Calculated properties

Ca₂Pb₃Ga₃ (P-4m2)
functional: PET-MAD-S 1.6 (machine-learned potential)
min. optical phonon freq. at Γ (imag. as negative): 24.01 1/cm

ferroelectric LiTaO₃ (R3c), -1.6% [0001] uniaxial strain
functional: DFT (PBEsol)
elastic strain energy: 1.902 meV/atom
uniaxial stress σ (positive in tension): -3.564 GPa

Al₃AsSb₂ (P3m1)
functional: PBEsol+D3
atomic volume: 26.6 Å^3/atom

ZrSnSe₄ (Imma), +2% (100) biaxial strain, out-of-plane dimension fixed
functional: MACE-MPA-0 (machine-learned potential)
elastic strain energy: 3.965 meV/atom
mean in-plane stress (negative in compression): 1.075 GPa

Pb₂MnO₃F (P4/nmm)
functional: PBE+U
atomic volume: 15.0 Å^3/atom

GeSnO₃ (Pm-3m)
functional: PET-MAD-S 1.6 (machine-learned potential)
atomic volume: 12.9 Å^3/atom

Cu₂AsCl (P3m1)
functional: DFT (PBEsol)
cell parameter a: 3.321 angstrom
length of lattice vector c: 6.934 angstrom
D_calc: 5.955 g/cm3
mean nearest-neighbour (NN) spacing: 2.351 angstrom
shortest Cl–neighbor distance in the first coordination shell: 2.241 angstrom
maximum first-shell bond length around chlorine: 2.468 angstrom

Si5GeN8 (Cc)
functional: PET-MAD-S 1.6 (machine-learned potential)
heat of formation: -1.12 eV/atom

AgPd₂Sn (F-43m)
functional: MACE-MPA-0 (machine-learned potential)
C11: 98.43 GPa
C12: 122.4 GPa
C44: 57.20 GPa

ordered Ge₀.₅Si₄.₅C (Cm)
functional: TPSS
remark: doubtful: it includes the strain energy of another functional's geometry
heat of formation: 0.17 eV/atom

Mn2P2S3Se3 (R3), -0.5% biaxial strain in the (0001) plane
functional: vdW-DF-cx
largest atomic spin magnetic moment: 4.279 Bohr magnetons
experiment: unstrained MnPS1.5Se1.5 (alloy, layered rhombohedral, MnPSe3 type, R-3): ordered moment 4.37 μB (for Mn, 15 K, neutron magnetic PDF)

WPCl (P-6m2)
functional: PET-OMat-S (machine-learned potential)
remark: doubtful: it includes the strain energy of another functional's geometry
heat of formation: 0.02 eV/atom

LuOs₂Si₂ (I4/mmm)
functional: revTPSS
atomic volume: 15.6 Å^3/atom

TmV₂Fe₁₀ (Immm)
functional: DFT (PBE)
heat of formation: -0.08 eV/atom

fluorite-type NiSi₂
functional: DFT (PBE)
min. optical phonon freq. at Γ (imag. as negative): 298.0 1/cm

PtNiCu₂Al₄ (Pmmm)
functional: MACE-MPA-0 (machine-learned potential)
remark: doubtful: it relaxed to a cell whose proportions differ from the given one's by over 8%
shear modulus (VRH average): 43.22 GPa
Young's modulus E in the Hill approximation: 118.0 GPa
Poisson's ratio (Hill): 0.365
longitudinal sound speed in the polycrystalline material: 5.166 km/s
vt (polycrystal): 2.379 km/s
Debye temperature (elastic): 336.9 K

GaAlAsSb (P3m1), +5.4% shear strain between [1-100] and [0001]
functional: PW91
computed energy band gap: 0.00 eV

ordered Ge₀.₅Si₀.₅O₂ (I4₁md)
functional: revPBE+D3(BJ)
hole effective mass mh* harmonically averaged over directions: 1.340 m0

WSbCl (P-6m2)
functional: WC
computed energy band gap: 0.00 eV

wurtzite GaN (P63mc)
functional: PBE0@PBE
computed energy band gap: 3.58 eV
experiment: band gap 3.3 eV (0 K, direct)

VSn₂S₆ (P-3m1), under biaxial strain of +2% in the (0001) plane
functional: HSE03
magnetic moment per atom: 0.11 μB per atom

ScAlO₃ perovskite (Pnma)
functional: hybrid DFT (HSE06)
computed energy band gap: 6.62 eV

ZrO2 (P42/nmc), +2.4% biaxial strain in the (001) plane
functional: DFT (PBEsol)
computed energy band gap: 3.52 eV
experiment: unstrained ZrO2 (tetragonal, P42/nmc): band gap 5.8 eV

MnNiInSn (F-43m)
functional: PW91
remark: doubtful: it includes the strain energy of another functional's geometry
heat of formation: 0.34 eV/atom

rutile GeO₂ (P4₂/mnm), pressure: 8 GPa
functional: PBE+D3(BJ)
hole effective mass mh* harmonically averaged over directions: 1.282 m0
shear modulus (VRH average): 132.8 GPa
Young's modulus E in the Hill approximation: 340.2 GPa
C11: 318.7 GPa
C13: 184.2 GPa
experiment: GeO2 (P42/mnm) at ambient pressure: C11 337.2 GPa (single crystal, ultrasonics); GeO2 (rutile structure, P42/mnm) at ambient pressure: C13 187.4 GPa (298 K); GeO2 (rutile, P42/mnm) at ambient pressure: shear modulus 150.9 GPa (293 K, Hill average of single-crystal elastic constants, ultrasonic pulse); GeO2 (tetragonal, P42/mnm) at ambient pressure: Young's modulus 378 GPa (isotropic average)

Cs₂HfF₆ (Fm-3m), pressure: 5 GPa
functional: DFT (PBEsol)
me*: 3.91 m0

PtSb (P6₃/mmc), in the PtBi lattice
functional: MACE-MPA-0 (machine-learned potential)
C44: 17.13 GPa
Poisson's ratio (Hill): 0.349
longitudinal sound speed in the polycrystalline material: 3.140 km/s
vt (polycrystal): 1.511 km/s
Debye temperature (elastic): 176.2 K

Hf₄CN₃ (Cmmm), under biaxial strain of +2% in the (100) plane
functional: TPSS
computed energy band gap: 0.00 eV

1T-TaSe2 (P-3m1)
functional: PBE+D3(BJ)
cell parameter a: 3.438 angstrom
length of lattice vector c: 6.127 angstrom
D_calc: 8.971 g/cm3
mean nearest-neighbour (NN) spacing: 2.594 angstrom
shortest Ta–neighbor distance in the first coordination shell: 2.594 angstrom
maximum first-shell bond length around tantalum: 2.594 angstrom
experiment: a = 3.477, c = 6.272 Å (1T), density 8.569 g/cm³ (1T)

Nb₂Te₅ (Cmmm)
functional: DFT (PBEsol)
D_calc: 5.739 g/cm3
mean nearest-neighbour (NN) spacing: 2.709 angstrom
cell parameter a: 5.378 angstrom
lattice constant b: 16.13 angstrom
length of lattice vector c: 5.497 angstrom
average first-shell bond length around the Te site: 2.736 angstrom

MoSTe (F-43m)
functional: DFT (PBEsol)
computed energy band gap: 0.00 eV

CoTa₂O₆ (P4₂/mnm), non-spin-polarized
functional: DFT (LDA)
remark: doubtful: it includes the strain energy of another functional's geometry
relative energy (reference: run with ferromagnetic initial moments): -51.73 meV per Co atom